1. NbSeI3 (space group C2/c, #15), Sb incorporated on the Se sublattice (Sb_Se), 1 in 8: HSE06+D3 calculated widest gap near the Fermi level 1.008 eV, calculated gap between filled and empty levels 1.008 eV, net spin moment of the cell 1 μB, largest spin moment on one atom 0.327 μB
2. Mg2Cd3ZnSe6 (space group Cm, #8), Al incorporated on the Cd sublattice (Al_Cd) (site 2 of 3), 1 in 9: PBEsol calculated widest gap near the Fermi level 1.213 eV, calculated gap between filled and empty levels 0.000 eV
3. Bi2Al4O9 (space group Pbam, #55), S incorporated on the O sublattice (S_O) (site 2 of 4), 1 in 18: PBEsol calculated widest gap near the Fermi level 2.356 eV, calculated gap between filled and empty levels 2.356 eV
4. Sc2S3 (scandium sesquisulfide) (space group Fddd, #70), La incorporated on the Sc sublattice (La_Sc) (site 2 of 2), 12.5% La: HSE06 calculated widest gap near the Fermi level 2.146 eV, calculated gap between filled and empty levels 2.146 eV; vs expt.: undoped Sc2S3 (Fddd): band gap = 2.8 eV
5. Zn2SnSiAs4 (space group I-4, #82): DD-RSH-CAM calculated widest gap near the Fermi level 1.266 eV, calculated gap between filled and empty levels 1.266 eV
6. BaTiO3 (barium titanium oxide) (space group C222_1, #20): B1WC calculated widest gap near the Fermi level 3.446 eV, calculated gap between filled and empty levels 3.446 eV; vs expt.: BaTiO3 (phase not stated): band gap = 3.41 eV (polycrystal, thermal gap extrapolated to 0 K from high-temperature redox enthalpies, high-temperature equilibrium conductivity)
7. Mg2Cd4S3Se3 (space group P3m1, #156): r2SCAN calculated widest gap near the Fermi level 1.581 eV, calculated gap between filled and empty levels 1.581 eV
8. HfNb3O6 (space group R-3, #148), Se incorporated on the O sublattice (Se_O) (3-fold site), 1 in 24: N12 calculated widest gap near the Fermi level 0.914 eV, calculated gap between filled and empty levels 0.914 eV
9. wurtzite magnesium telluride, Sn incorporated on the Mg sublattice (Sn_Mg), 1 in 24: PBEsol+U+SOC calculated widest gap near the Fermi level 1.427 eV, calculated gap between filled and empty levels 1.427 eV; vs expt.: undoped MgTe (β, wurtzite, P63mc): band gap = 3.49 eV (direct)
10. K3PtH5 (space group P4/mbm, #127), Ag incorporated on the Pt sublattice (Ag_Pt), 1 in 4: HSE06 calculated widest gap near the Fermi level 1.803 eV, calculated gap between filled and empty levels 1.320 eV, net spin moment of the cell 1 μB, largest spin moment on one atom 0.213 μB
11. InGa7P8 (space group R3m, #160): HSE06 calculated widest gap near the Fermi level 1.977 eV, calculated gap between filled and empty levels 1.977 eV
12. SrPbSn2O6 (space group Imm2, #44), neutral O-site vacancy (V_O) (site 2 of 3), 30-atom cell: PBEsol calculated widest gap near the Fermi level 0.760 eV, calculated gap between filled and empty levels 0.760 eV
13. Mg2SiO4 (space group P-3m1), Ag substituting for Si, 1 in 4: DSH (remark: doubtful) calculated widest gap near the Fermi level 5.053 eV; vs expt.: undoped Mg2SiO4 (forsterite, Pnma): band gap = 8.7 eV (300 K, normal-incidence specular reflectance)
14. Sn2Ge2STe3 (space group R3m, #160), neutral Sn-site vacancy (V_Sn) (3-fold site), 32-atom cell: r2SCAN calculated widest gap near the Fermi level 0.545 eV, calculated gap between filled and empty levels 0.000 eV
15. M-gadolinium orthoniobate, Ti incorporated on the Gd sublattice (Ti_Gd), 1 in 4: HSE06 (remark: doubtful) calculated widest gap near the Fermi level 2.528 eV; vs expt.: GdNbO4 (C2/c): optical gap = 4.93 eV (from a fit that allows for excitons, at an unstated temperature, by diffuse reflectance, on a powder)
16. MgCdHgS3 (space group P3m1, #156): BLYP calculated widest gap near the Fermi level 0.726 eV, calculated gap between filled and empty levels 0.726 eV
17. monoclinic gallium sesquisulfide (space group Cc, #9), Pb incorporated on the Ga sublattice (Pb_Ga) (site 2 of 2), 1 in 12: HISS calculated widest gap near the Fermi level 1.524 eV, calculated gap between filled and empty levels 1.016 eV, net spin moment of the cell 1 μB, largest spin moment on one atom 0.273 μB; vs expt.: undoped Ga2S3 (monoclinic, Cc): band gap = 3.05 eV (single crystal, 300 K, thermoreflectance)
18. Sn4PtS2Se8 (space group P3m1, #156): HSE06 calculated widest gap near the Fermi level 0.676 eV, calculated gap between filled and empty levels 0.676 eV
19. InGaAl2P4 (space group Amm2, #38), neutral Al-site vacancy (V_Al), 32-atom cell: r2SCAN calculated widest gap near the Fermi level 0.306 eV, calculated gap between filled and empty levels 0.306 eV
20. Sr4IrO6 (space group R-3c, #167), Cl incorporated on the O sublattice (Cl_O), 8.33% Cl: HSEsol calculated widest gap near the Fermi level 2.045 eV, net spin moment of the cell 1 μB, largest spin moment on one atom 0.670 μB
21. RbLiSe (space group P4/nmm), neutral H interstitial, 24-atom cell: PBEsol calculated widest gap near the Fermi level 1.909 eV, calculated gap between filled and empty levels 0.043 eV
22. βII-lithium manganese orthosilicate, Fe incorporated on the Mn sublattice (Fe_Mn), 1 in 4: HSE06 (remark: doubtful) calculated widest gap near the Fermi level 3.555 eV
23. K2Pd3Se4 (space group Fddd, #70): PBEsol calculated widest gap near the Fermi level 0.724 eV, calculated gap between filled and empty levels 0.724 eV
24. Cs2LiCrI6 (space group P-3m1), Te substituting for I, 1 in 18: DD-r2SCANH (remark: doubtful) calculated widest gap near the Fermi level 2.287 eV
25. Sr2AlNbO6 (strontium aluminum niobate) (space group I4/m, #87), neutral O-site vacancy (V_O) (site 1 of 2), 40-atom cell: HSE06 calculated widest gap near the Fermi level 3.331 eV, calculated gap between filled and empty levels 1.224 eV
26. AgZn2AlTe4 (space group I-42m, #121), Ga incorporated on the Al sublattice (Ga_Al), 1 in 4: DD-r2SCANH calculated widest gap near the Fermi level 1.999 eV, calculated gap between filled and empty levels 1.999 eV
27. BiTaO4 (bismuth orthotantalate) (space group P-1, #2), Hf incorporated on the Bi sublattice (Hf_Bi) (site 2 of 2), 1 in 4: LDA calculated widest gap near the Fermi level 3.025 eV, calculated gap between filled and empty levels 0.000 eV; vs expt.: undoped BiTaO4 (P-1): band gap = 2.77 eV (powder, UV-visible diffuse reflectance)
28. Sc2PbHfO6 (space group R3): HSE06 calculated widest gap near the Fermi level 4.288 eV, calculated gap between filled and empty levels 4.288 eV
29. In2GaP3 (space group R3), neutral P vacancy (site 1 of 4), 24-atom cell: PBEsol calculated widest gap near the Fermi level 0.338 eV, calculated gap between filled and empty levels 0.000 eV
30. Mg3CdS4 (space group P-43m, #215), Se incorporated on the S sublattice (Se_S), 1 in 16: SOGGA11 calculated widest gap near the Fermi level 3.363 eV, calculated gap between filled and empty levels 3.363 eV
31. Cs3CuF6 (space group P-1, #2): DD-r2SCANH (remark: doubtful) calculated widest gap near the Fermi level 6.833 eV
32. WMo2S6 (space group Cm, #8), neutral S on the Mo site (S_Mo), 36-atom cell: GFN1-xTB (tight binding) (remark: doubtful: it relaxed to a cell whose proportions differ from the given one's by over 8%) calculated widest gap near the Fermi level 0.509 eV, calculated gap between filled and empty levels 0.509 eV